Calculated properties

Calculations on manganese disulphide (MnS₂) [No. 205] with PBEsol yield a density of states within about 0.4 eV of the Fermi level of 0.641 states/eV per atom, a spin polarisation near the Fermi level of -94.86 % and a largest spin moment on one atom of 1.093 μB. Experimentally, MnS2 (pyrite, Pa-3) has an ordered moment of 5 μB (for Mn). Calculations on gallium monophosphide (GaP) [No. 166] with r²SCAN+D4 yield a volume of 20 Å³/atom. Experimentally, GaP (F-43m) has a volume of 20.24 Å³/atom (diffraction). With HSE06@PBE, we obtain for wurtzite AlN [P63mc] (+2.4% uniaxial strain along [0001], other dimensions held) a computed smallest direct gap of 5.409 eV. Experimentally, unstrained AlN (adamantine, P63mc) has a band gap of 6.2 eV (300 K). With HSE06@PBE, we obtain for spinel trisilicon tetranitride (ε_biax = +2.4% in the (001) plane, all other strains zero) a computed smallest direct gap of 4.331 eV. When unstrained Si3N4 (cubic spinel, Fd-3m) is measured, the band gap is 4.8 eV (powder, soft X-ray absorption and emission spectroscopy).